First-principles data

trigonal TiWVC3 (space group P3m1); SevenNet-l3i5 (machine-learned potential); elastic constant C44 169.0 GPa; Poisson's ratio (Hill average) 0.313; longitudinal speed of sound in a polycrystal 7.484 km/s; transverse speed of sound in a polycrystal 3.901 km/s; elastic Debye temperature 605.6 K
tetragonal RhNiCuAl3 (space group P4mm); MACE-MPA-0 (machine-learned potential); elastic constant C44 99.79 GPa; Poisson's ratio (Hill average) 0.310; longitudinal speed of sound in a polycrystal 6.239 km/s; transverse speed of sound in a polycrystal 3.274 km/s; elastic Debye temperature 465.4 K
tetragonal AuCuInGaSe4 (space group I-4); PET-OMat-S (machine-learned potential); elastic constant C44 24.93 GPa; highest zone-centre vibration of the computed cell 221.7 cm⁻¹; Poisson's ratio (Hill average) 0.343; longitudinal speed of sound in a polycrystal 3.622 km/s; transverse speed of sound in a polycrystal 1.772 km/s; elastic Debye temperature 201.5 K
HfZrTa2Ge2 (space group I4mm); PET-OMAD-S (machine-learned potential); elastic constant C44 59.37 GPa; Poisson's ratio (Hill average) 0.364
rhombohedral InAl4P5 (space group R3m); PET-OMAD-S (machine-learned potential); elastic constant C44 33.86 GPa; Poisson's ratio (Hill average) 0.287; Vickers hardness (empirical estimate) 5.892 GPa; longitudinal speed of sound in a polycrystal 6.673 km/s; transverse speed of sound in a polycrystal 3.648 km/s; elastic Debye temperature 436.3 K
trigonal ZnHgSe2 (space group P3m1); SevenNet-l3i5 (machine-learned potential); elastic constant C44 13.18 GPa; Poisson's ratio (Hill average) 0.355; longitudinal speed of sound in a polycrystal 3.240 km/s; transverse speed of sound in a polycrystal 1.535 km/s; elastic Debye temperature 171.0 K
GdZnAsO (space group R-3m); SevenNet-0 (machine-learned potential); elastic constant C44 20.24 GPa; Poisson's ratio (Hill average) 0.342; longitudinal speed of sound in a polycrystal 4.047 km/s; transverse speed of sound in a polycrystal 1.984 km/s; elastic Debye temperature 252.2 K
cubic ZrPtPdMg (space group F-43m); HSE03; elastic constant C44 55.66 GPa; Poisson's ratio (Hill average) 0.376; longitudinal speed of sound in a polycrystal 4.418 km/s; transverse speed of sound in a polycrystal 1.967 km/s; elastic Debye temperature 255.8 K
rhombohedral Ga5N2As2Sb (space group R3m); PET-OMAD-S (machine-learned potential); elastic constant C44 29.92 GPa; Poisson's ratio (Hill average) 0.340; longitudinal speed of sound in a polycrystal 4.491 km/s; transverse speed of sound in a polycrystal 2.213 km/s; elastic Debye temperature 278.6 K
AgCuHgGeS4 (space group I-4); PET-OMat-S (machine-learned potential); elastic constant C44 29.35 GPa; Poisson's ratio (Hill average) 0.341; longitudinal speed of sound in a polycrystal 4.063 km/s; transverse speed of sound in a polycrystal 1.996 km/s; elastic Debye temperature 238.1 K
hexagonal Mg5HgO6 (space group P-6m2); DFT-PBEsol; elastic constant C44 54.67 GPa; Poisson's ratio (Hill average) 0.408
Cd2Zn2S3Te (space group R3m); PET-OMAD-S+D3(BJ) (machine-learned potential); elastic constant C44 13.32 GPa; Poisson's ratio (Hill average) 0.367; longitudinal speed of sound in a polycrystal 4.094 km/s; transverse speed of sound in a polycrystal 1.875 km/s; elastic Debye temperature 220.9 K
hexagonal CsCdSb (space group P6_3/mmc); MACE-MPA-0+D3(BJ) (machine-learned potential); elastic constant C44 10.22 GPa; Poisson's ratio (Hill average) 0.249; longitudinal speed of sound in a polycrystal 2.721 km/s; transverse speed of sound in a polycrystal 1.572 km/s; elastic Debye temperature 152.3 K
tetragonal Mg6SiAl (space group P4/mmm); PET-MAD-S 1.6 (machine-learned potential); elastic constant C44 33.91 GPa; Poisson's ratio (Hill average) 0.238; longitudinal speed of sound in a polycrystal 6.561 km/s; transverse speed of sound in a polycrystal 3.846 km/s; elastic Debye temperature 468.8 K
cubic HfAuGa (space group F-43m); DFT (LDA); elastic constant C44 77.30 GPa; Poisson's ratio (Hill average) 0.325; longitudinal speed of sound in a polycrystal 4.231 km/s; transverse speed of sound in a polycrystal 2.155 km/s; elastic Debye temperature 267.7 K
trigonal InGa3PSb3 (space group P3m1); PET-OMat-S (machine-learned potential); elastic constant C44 18.92 GPa; Poisson's ratio (Hill average) 0.284; Vickers hardness (empirical estimate) 3.356 GPa; longitudinal speed of sound in a polycrystal 3.796 km/s; transverse speed of sound in a polycrystal 2.086 km/s; elastic Debye temperature 224.6 K
rhombohedral In4GaSb3As2 (space group R3m); PET-MAD-S 1.6 (machine-learned potential); elastic constant C44 20.04 GPa; Poisson's ratio (Hill average) 0.293; Vickers hardness (empirical estimate) 3.511 GPa; longitudinal speed of sound in a polycrystal 3.772 km/s; transverse speed of sound in a polycrystal 2.040 km/s; elastic Debye temperature 215.7 K
rhombohedral Li2MgHgN2 (space group R3m); PET-OMat-S (machine-learned potential); elastic constant C44 70.32 GPa; Poisson's ratio (Hill average) 0.258; longitudinal speed of sound in a polycrystal 4.922 km/s; transverse speed of sound in a polycrystal 2.813 km/s; elastic Debye temperature 405.6 K
tetragonal Sr3CdIn2 (space group P4/mmm); PET-OMat-S (machine-learned potential); elastic constant C44 24.79 GPa; Poisson's ratio (Hill average) 0.276; longitudinal speed of sound in a polycrystal 3.053 km/s; transverse speed of sound in a polycrystal 1.697 km/s; elastic Debye temperature 173.9 K
hexagonal Ta2Ti3C2N3 (space group P-6m2); MACE-MPA-0 (machine-learned potential); elastic constant C44 34.21 GPa; Poisson's ratio (Hill average) 0.352; longitudinal speed of sound in a polycrystal 6.792 km/s; transverse speed of sound in a polycrystal 3.247 km/s; elastic Debye temperature 494.6 K
tetragonal RuGa2 (space group I4/mmm); DFT-r2SCAN; elastic constant C44 141.8 GPa; Poisson's ratio (Hill average) 0.255; longitudinal speed of sound in a polycrystal 5.823 km/s; transverse speed of sound in a polycrystal 3.340 km/s; elastic Debye temperature 458.4 K; vs measured: RuGa2 (orthorhombic TiSi2 type, Fddd): Debye temperature = 450 K (ceramic, from elastic constants, ultrasonic pulse echo)
tetragonal Ta6Zn2AlIn3 (space group I4mm); PET-OMAD-S (machine-learned potential); elastic constant C44 95.98 GPa; Poisson's ratio (Hill average) 0.359
LiNbPtZn (space group F-43m); DFT (LDA); elastic constant C44 136.7 GPa; Poisson's ratio (Hill average) 0.308; longitudinal speed of sound in a polycrystal 5.261 km/s; transverse speed of sound in a polycrystal 2.772 km/s; elastic Debye temperature 383.8 K
trigonal RuPt3Ni2 (space group P3m1); PET-OMat-S (machine-learned potential); elastic constant C44 31.98 GPa; Poisson's ratio (Hill average) 0.383; longitudinal speed of sound in a polycrystal 4.441 km/s; transverse speed of sound in a polycrystal 1.935 km/s; elastic Debye temperature 270.2 K
tetragonal In6PAs3Sb2 (space group P-4m2); PET-OMat-S (machine-learned potential); elastic constant C44 29.42 GPa; Poisson's ratio (Hill average) 0.283; Vickers hardness (empirical estimate) 3.388 GPa; longitudinal speed of sound in a polycrystal 3.758 km/s; transverse speed of sound in a polycrystal 2.067 km/s; elastic Debye temperature 217.6 K
SrP2O6 (space group P-31m); PET-MAD-S 1.6 (machine-learned potential); elastic constant C44 55.59 GPa; Poisson's ratio (Hill average) 0.261; longitudinal speed of sound in a polycrystal 8.081 km/s; transverse speed of sound in a polycrystal 4.595 km/s; elastic Debye temperature 685.7 K
rhombohedral Ta2V3Ni (space group R-3m); MACE-MPA-0 (machine-learned potential); elastic constant C44 75.71 GPa; Poisson's ratio (Hill average) 0.324; longitudinal speed of sound in a polycrystal 5.263 km/s; transverse speed of sound in a polycrystal 2.687 km/s; elastic Debye temperature 365.7 K
Zr2AgAl2 (space group P4/mbm); PET-OMat-S (machine-learned potential); elastic constant C44 100.4 GPa; Poisson's ratio (Hill average) 0.220; longitudinal speed of sound in a polycrystal 5.698 km/s; transverse speed of sound in a polycrystal 3.416 km/s; elastic Debye temperature 419.5 K
trigonal Ga3AlP2Sb2 (space group P3m1); SevenNet-0 (machine-learned potential); elastic constant C44 13.64 GPa; Poisson's ratio (Hill average) 0.338; Vickers hardness (empirical estimate) 2.796 GPa; longitudinal speed of sound in a polycrystal 4.094 km/s; transverse speed of sound in a polycrystal 2.026 km/s; elastic Debye temperature 231.8 K
trigonal Cd3HgZn2Te6 (space group P3m1); Stillinger-Weber (force field); elastic constant C44 15.98 GPa; Poisson's ratio (Hill average) 0.319; longitudinal speed of sound in a polycrystal 3.407 km/s; transverse speed of sound in a polycrystal 1.755 km/s; elastic Debye temperature 184.5 K
trigonal Mg2HgZn3Se6 (space group P3m1); SevenNet-l3i5 (machine-learned potential); elastic constant C44 14.49 GPa; Poisson's ratio (Hill average) 0.342; longitudinal speed of sound in a polycrystal 3.789 km/s; transverse speed of sound in a polycrystal 1.859 km/s; elastic Debye temperature 210.0 K
W2Ni (space group I4/mcm); EAM (force field); elastic constant C44 159.2 GPa; Poisson's ratio (Hill average) 0.278; longitudinal speed of sound in a polycrystal 5.484 km/s; transverse speed of sound in a polycrystal 3.039 km/s; elastic Debye temperature 415.4 K